First-principles data

| formula | symmetry | case | method | remark | result | lab value |
|---|---|---|---|---|---|---|
| HfSn2S5Se | Cm | free-standing 2D crystal, layer count 2 | rev-vdW-DF2 | doubtful | EA 5.8 eV | - |
| TaWMoN3 | R3 | neutral C interstitial (C_i), 24-atom supercell, referenced to the pure elements | revTPSS | doubtful: it includes the strain energy of another functional's geometry | defect formation enthalpy ΔH_f 4.2 eV | - |
| BaSeS(010) slab | Cc | t_film = 4.9 Å | PBE+D3 | - | calculated minimum vertical band gap 1.708 eV | - |
| ordered Sn0.125Ge0.25Si0.625 | Pm | - | MACE-MPA-0 (machine-learned potential) | - | formation enthalpy 0.1 eV per atom | - |
| orthorhombic PtSi | Pnma | - | DFT-LDA | - | mean density of states in a window of roughly ±0.4 eV centred on E_F 0.248 states/eV per atom | - |
| ordered W0.8Mo0.2N | Amm2 | - | WC | - | mean density of states in a window of roughly ±0.4 eV centred on E_F 0.515 states/eV per atom | - |
| Na2PtH6 | Fm-3m | (110) surface, 10.2 Å film | PET-OMAD-S+D3(BJ) (machine-learned potential) | - | surface energy 0.6 J m-2 | - |
| Ba2SnPbO6 | - | (100) film, about 9 Å thick | DFT (PBEsol) | - | EA 5.4 eV | - |
| Ti3NbCN3 | R3m | O substituting for N (site 2 of 3), 8.33% O | DFT (PBE) | - | mean density of states in a window of roughly ±0.4 eV centred on E_F 0.406 states/eV per atom | - |
| V3Ta2NbC6 | P-6 | - | DFT (PBEsol) | - | formation enthalpy 0.0 eV per atom | - |
| monoclinic ZnWO4 | - | - | PET-OMAD-S (machine-learned potential) | - | atomic volume 11 Å3/atom | volume 11.03 Å³/atom (diffraction) |
| cotunnite-type BaH2(100) slab | - | t_film = 16.6 Å | DFT (r2SCAN) | - | EA 1.7 eV | - |
| In2WO6 | P42/mnm | (001) surface, 19.3 Å film | DFT (r2SCAN) | - | EA 3.1 eV | - |
| HfNi2Sb(10-10) slab | P63/mmc | t_film = 3.6 Å | DFT (r2SCAN) | - | average nearest-neighbor distance ⟨d_NN⟩ 2.428 Å; vertical distance between the film's topmost and bottommost nuclei 2.678 Å; minimum nearest-neighbour distance 2.368 Å | - |
| CdAs(010) slab | Pbca | t_film = 7.8 Å | DFT-LDA | - | ionization energy 4.7 eV | - |
| Zr3C2 | R-3c | neutral C interstitial, 30-atom cell, C-rich | MACE-MPA-0 (machine-learned potential) | - | defect formation enthalpy ΔH_f -1.2 eV | - |
| ordered Mg0.5Cd0.5 | - | (110)-cut slab, ~8 Å thick, outermost Cd replaced by Pb | DFT (PBE) | - | mean density of states in a window of roughly ±0.2 eV centred on E_F 0.332 states/eV per atom | - |
| ordered Al0.5In1.5S3 | R3 | Sn substitutional on Al (SnAl), 1-in-4 replacement | DFT (r2SCAN) | doubtful | total spin moment m_s of the cell 0.926 μB; largest atomic spin magnetic moment 0.165 μB | - |
| B2NP(11-20) slab | R3m | t_film = 7.2 Å | DFT (PBEsol) | - | EA 4.9 eV | - |
| Al2NP(11-20) slab | P3m1 | t_film = 7.0 Å | DFT (PBE) | - | surface energy 0.4 J m-2 | - |
| ordered Zr0.5Ti0.5O2(100) slab | C2/m | t_film = 15.4 Å | DFT (PBEsol) | doubtful: it includes the strain energy of another functional's geometry | surface energy 1.2 J m-2 | - |
| TiGeO4 | Cmmm | neutral Ge vacancy (VGe), 24 atoms/cell | DFT (PBE) | - | calculated largest spacing between adjacent energy levels near the Fermi level 1.431 eV; calculated HOMO-LUMO gap 0.276 eV | - |
| WSeTe | R3m | sheet, 3 layers | PBE+D3(BJ) | - | average nearest-neighbor distance ⟨d_NN⟩ 2.604 Å; vertical distance between the top and bottom atoms 16.76 Å; mean interlayer spacing ⟨d⟩ 6.624 Å | - |
| alpha-LiFeO2-type LiInO2 | - | Zn substitutional on Li (ZnLi), with 12.5% zinc | LAK | - | calculated largest spacing between adjacent energy levels near the Fermi level 2.195 eV; calculated HOMO-LUMO gap 0.000 eV | undoped LiInO2 (tetragonal, I41/amd): band gap 4.0 eV (powder, UV-vis diffuse reflectance) |
| LaYO3 | P-3m1 | - | HSE06@PBE | - | calculated minimum vertical band gap 5.684 eV | - |
| TiZrCN | P4mm | B substitutional on C (BC) (next to 5 Ti and 1 Zr), 1-in-8 replacement | DFT (PBEsol) | - | mean density of states in a window of roughly ±0.4 eV centred on E_F 0.246 states/eV per atom | - |
| fluorite-type LuH2 | - | C substitutional on H (CH), 1-in-16 replacement | DFT (r2SCAN) | - | a-axis length 5.072 Å; avg. dopant–NN distance (4 neighbors) 2.188 Å; lattice volume change on a per-atom basis 4.164 % | - |
| HfWO4 | P-1 | - | DFT-LDA | - | mean density of states in a window of roughly ±0.4 eV centred on E_F 0.465 states/eV per atom | - |
| YInN2 | P4/mmm | - | DFT-LDA | - | mean density of states in a window of roughly ±0.4 eV centred on E_F 0.065 states/eV per atom | - |
| LiAlSi(001) slab | P4/nmm | t_film = 13.2 Å | MACE-MPA-0 (machine-learned potential) | - | surface energy 0.4 J m-2 | - |
| Ga2NAs | R3m | S substitutional on N (SN), with 25% sulfur | MS2 | - | mean density of states in a window of roughly ±0.4 eV centred on E_F 0.148 states/eV per atom | - |
| ordered PdSi0.5Ge0.5(010) slab | Pmc21 | t_film = 12.3 Å | DFT-LDA | doubtful: it includes the strain energy of another functional's geometry | surface energy 2.0 J m-2 | - |